DFT-PBEsol predicts that Ti2Pt2GeSi (space group P-4m2, no. 115) ((001) biaxial strain, ε = -1.2%) has a cell volume per atom of 16.7 A^3/atom.

DFT-HSE06 predicts that CsBe4P3 (space group P4/mmm, no. 123) has a cell volume per atom of 17.0 A^3/atom.

DFT-r2SCAN predicts that NbRhSb (space group F-43m, no. 216) has a cell volume per atom of 19.8 A^3/atom.

In the lab, KNbO3 (P4mm) shows a volume of 12.98 Å³/atom (diffraction). PET-MAD-S 1.6 (machine-learned potential) gives rhombohedral KNbO3 (space group R3m) a cell volume per atom of 13.1 A^3/atom.

MS1 predicts that Sc4Bi2AsTe (space group Cmmm, no. 65) has a cell volume per atom of 25.1 A^3/atom.

optB88-vdW predicts that Hf2SbAsBi2 (space group P4mm, no. 99) has a cell volume per atom of 26.1 A^3/atom.

DFT-r2SCAN predicts that Cs2NaAsBrCl5 (space group I4mm, no. 107) has a cell volume per atom of 30.1 A^3/atom.

PET-OMat-S (machine-learned potential) gives Sc2SbBi (space group P6_3/mmc, no. 194) (P = 4 GPa) a cell volume per atom of 25.2 A^3/atom.

DFT-r2SCAN gives GaAl6N3As4 (space group C2/m, no. 12) a cell volume per atom of 15.6 A^3/atom.

PET-OMAD-S (machine-learned potential) gives TiTaGe (space group P4/nmm, no. 129) a cell volume per atom of 15.8 A^3/atom.

DFT (LDA) predicts that Cd5S3SeTe (space group Imm2, no. 44) has a cell volume per atom of 26.4 A^3/atom.

DFT-HSE06 gives Cr2Pt3 (space group I4/mmm) (remark: doubtful: it relaxed to a cell whose proportions differ from the given one's by over 8%) a cell volume per atom of 15.0 A^3/atom.

MACE-MPA-0 (machine-learned potential) predicts that Pb3PtS7Te (space group R3m, no. 160) has a cell volume per atom of 28.1 A^3/atom.

DFT-r2SCAN gives Ag2Sn3 (space group P-3m1, no. 164) a cell volume per atom of 24.5 A^3/atom.

DFT-r2SCAN gives ErFe2Si2 (space group I4/mmm) (+2% biaxial strain in the (001) plane) (remark: doubtful) a cell volume per atom of 14.9 A^3/atom.

rVV10 predicts that Li2Al2S3Se (space group C2, no. 5) has a cell volume per atom of 20.8 A^3/atom.

HSE12s gives CuCd2GaSe4 (space group I-4, no. 82) a cell volume per atom of 25.4 A^3/atom.

HISS gives Nb4Ir (space group I4/m, no. 87) a cell volume per atom of 16.9 A^3/atom.

Experiment gives SnSe2 (P-3m1) a volume of 25.74 Å³/atom (diffraction). optB88-vdW gives SnSe2 (space group R-3m, no. 166) a cell volume per atom of 27.5 A^3/atom.

Experimentally, Bi2TeSe2 (R-3m) has a volume of 29.43 Å³/atom (diffraction). DFT (LDA) predicts that Bi2TeSe2 (space group C2/m, no. 12) has a cell volume per atom of 29.3 A^3/atom.

r2SCAN+rVV10 gives Mo3N2 (space group R-3m, no. 166) a cell volume per atom of 11.1 A^3/atom.

PET-OMat-S (machine-learned potential) predicts that Y2BiO2 (space group I4/mmm) (+1.5% uniaxial strain along [100]) has a cell volume per atom of 20.7 A^3/atom.

DFT-PBEsol gives Mg2CdHgZnSe5 (space group Cm) a cell volume per atom of 26.2 A^3/atom.

DFT-r2SCAN predicts that Sn2PbSi (space group I-42d, no. 122) (uniaxially strained by -2% along [110]) has a cell volume per atom of 31.9 A^3/atom.